Computed values

rhombohedral AlBSb2 in R3m, No. 160, +1.5% biaxial strain parallel to (0001)
functional: LDA
density of states N(E) averaged over approximately EF ± 0.2 eV: 0.035 states/eV per atom

VMoTe2 in P-3m1
functional: MACE-MPA-0 (machine-learned potential)
bulk elastic modulus: 80 GPa

monoclinic NiAl5 in C2/m, No. 12
functional: PBEsol
remark: doubtful: it includes the strain energy of another functional's geometry
formation enthalpy: -0.1 eV/atom

tetragonal Sr2MnVO6 in P4/mmm, No. 123
functional: LDA
magnetization M: 0.3 μB/atom

tetragonal ScGaAlN3 in I4mm, No. 107
functional: PBE
remark: doubtful
static εr: 94

tetragonal PbTiO3 in P4mm, +2.4% uniaxial strain along [001]
functional: PBEsol
remark: doubtful: it relaxed to a cell whose proportions differ from the given one's by over 8%
atomic volume: 13 Å^3/atom
observed: unstrained PbTiO3 (P4mm): volume 12.66 Å³/atom (90 K, diffraction)

hexagonal Mn5Si3 in P63/mcm, No. 193, under biaxial strain of +3% in the (0001) plane, other dimensions fixed
functional: r2SCAN
density of states N(E) averaged over approximately EF ± 0.4 eV: 1.000 states/eV per atom
E_strained − E_unstrained: 35.20 meV/atom
average in-plane stress (tensile positive): 16.34 GPa

SnMgO2, isolated sheet
functional: LDA
remark: doubtful: it relaxed to a cell whose proportions differ from the given one's by over 8%
me*: 0.73 m_0